Benchmark for Ti2InC (P63/mmc)

### Lattice constant c
| source | value | notes |
|---|---|---|
| RPBE | 14.35 Å | calculated |
| revPBE | 14.31 Å | calculated |
| r²SCANh | 14.12 Å | calculated |
| HSEsol | 14 Å | calculated |
| BLYP | 14.35 Å | calculated |
| LDA | 13.88 Å | calculated |
| r²SCAN+D4 | 14.1 Å | calculated |
| rVV10 | 14.22 Å | calculated |
| GGA-PBEsol | 14.03 Å | calculated |
| revPBE+D3 | 13.93 Å | calculated |
| GGA-PBE | 14.21 Å | calculated |
| r²SCAN | 14.14 Å | calculated |
| PBE0 | 14.12 Å | calculated |
| SCAN | 14.06 Å | calculated |
| experiment | 14.1 Å | 211 MAX phase, hexagonal, powder, 300 K, synchrotron XRD |
| experiment | 14.06 Å | X-ray diffraction |
| experiment | 14.077 Å | polycrystal, X-ray diffraction |